First-principles data

[r2SCAN] tetragonal RbBa₂Ta₃O₁₀ (P4/mmm): bulk modulus = 101 GPa
[r²SCAN+rVV10] MgSnP2 (I-42d): r2SCAN phonon thermal conductivity in the a direction at 300 K from Boltzmann transport theory = 17.92 W m-1 K-1, κ_lat,b (300 K, BTE, r2SCAN) = 17.92 W m-1 K-1, κph ∥ c (300 K, BTE, r2SCAN) = 20.27 W m-1 K-1, Λ at κ_cum/κL = 0.5 (r2SCAN phonon BTE, 300 K) = 240.9 nm, isotopically pure average lattice thermal conductivity at 300 K (r2SCAN, BTE) = 19.73 W m-1 K-1, fractional four-phonon contribution to the inverse lifetime of heat-carrying phonons at 300 K from Boltzmann transport theory at the r2SCAN level = 8.2 %
[rev-vdW-DF2] orthorhombic InSbS (Pnma): magnetic moment = 0.00 μ_B/atom
[full matrix elements in PBEsol, on HSE06's bands] orthorhombic Mg₂ZnO₃ (Immm), carriers: electrons: electron mobility calculated with full electron–phonon matrix elements = 230 cm²/(V s)
[HSEsol] monoclinic Zn₂Si₂As₃P (C2): mean atomic volume = 20.4 Å³/atom
[strained cells' levels (r²SCAN, without spin-orbit coupling)] tetragonal ordered CdSe₀.₂S₀.₈ (I4̄), temperature: 600, bands: hse06, carriers: holes, doping: 19: deformation potential constant for holes = 1.6 eV
[Boltzmann equation in r²SCAN] defect chalcopyrite MnGa₂S₄: r2SCAN BTE coherent share of κ_lat at 300 K = 0.62 %, mean fractional phonon linewidth at T = 300 K from r²SCAN Boltzmann transport calculations = 0.94 %
[strained cells' levels (r²SCAN, without spin-orbit coupling)] monoclinic Ag₂CdGeTe₄ (Pc), temperature: 600, bands: hse06, carriers: holes, doping: 19: deformation potential constant for holes = 2.7 eV
[HSE06] tetragonal MgBeSn₂P₄ (I4̄): calculated smallest valence-to-conduction band separation at the same k-point = 1.95 eV
[r2SCAN] BaSr4O5 (C2/m): bulk modulus = 88 GPa
[r2SCAN] monoclinic BaSF (C2/m): modulus of rigidity = 23 GPa, E-modulus = 60 GPa
[r²SCAN+rVV10] orthorhombic NaTlS₂ (Pna2₁): formation energy per atom = -0.67 eV per atom
[HSE06] rhombohedral ordered ZnSe₀.₈S₀.₂ (R3m): calculated band gap Eg = 2.37 eV [expt.: ZnSe0.8S0.2 (P63mc): band gap 2.84 eV (nanostructure, UV-vis absorption edge)]
[r2SCAN] rhombohedral Nb₃Mo₁₃ (R3̄m): density = 9.89 g/cc, energy relative to competing phases = 7 meV per atom, E_coh per atom = 5.83 eV per atom, total DOS at the Fermi energy = 0.51 per eV per atom
[r²SCAN+rVV10] monoclinic ordered SiTe₀.₅Se₀.₅ (Pm) (remark: only rough, in a semimetal): second-largest principal plasma energy ħω_p as a fraction of the largest = 0.79
[Boltzmann equation in r²SCAN] In4SnSe4 (Pa-3): r2SCAN BTE coherent share of κ_lat at 300 K = 4.93 %, max-to-min anisotropy ratio of the phonon thermal conductivity at 300 K from r²SCAN BTE calculations = 1.00, lowest principal lattice thermal conductivity at 300 K from the phonon Boltzmann equation with r2SCAN force constants = 2.83 W m-1 K-1, mean fractional phonon linewidth at T = 300 K from r²SCAN Boltzmann transport calculations = 0.86 %, average lattice thermal conductivity at 300 K (r2SCAN) = 2.83 W m-1 K-1
[rev-vdW-DF2] trigonal Pb₂Pr₄I₃ (P3̄m1): density = 6.86 g/cc, energy relative to competing phases = 27 meV per atom, total DOS at the Fermi energy = 0.36 per eV per atom
[r2SCAN] hexagonal PrIr₃B₂ (P6/mmm) (remark: 4f moments left out): magnetic moment = 0.00 μ_B/atom
[r²SCAN+rVV10] Mg4TeSe2S (R-3m): density = 4.11 g/cc, energy relative to competing phases = 54 meV per atom, E_coh per atom = 3.65 eV per atom
[r2SCAN] In3GaP4 (I-42m): magnetic moment = 0.00 μ_B/atom
[r²SCAN+rVV10] tetragonal CdIn₂Se₄ (I4̄2m): bulk modulus = 35 GPa
[HSE06] melilite-type Ca₂ZnGe₂O₇: calculated smallest valence-to-conduction band separation at the same k-point = 4.92 eV, calculated energy gap including spin-orbit interaction = 4.91 eV
[r²SCAN+rVV10] trigonal Sc₃TeI₇ (P3m1): modulus of rigidity = 12 GPa, E-modulus = 28 GPa
[r2SCAN] rock-salt CaPo: density = 5.92 g/cc, energy relative to competing phases = -428 meV per atom, E_coh per atom = 3.77 eV per atom [expt.: density 6.04 g/cm³ (halite type)]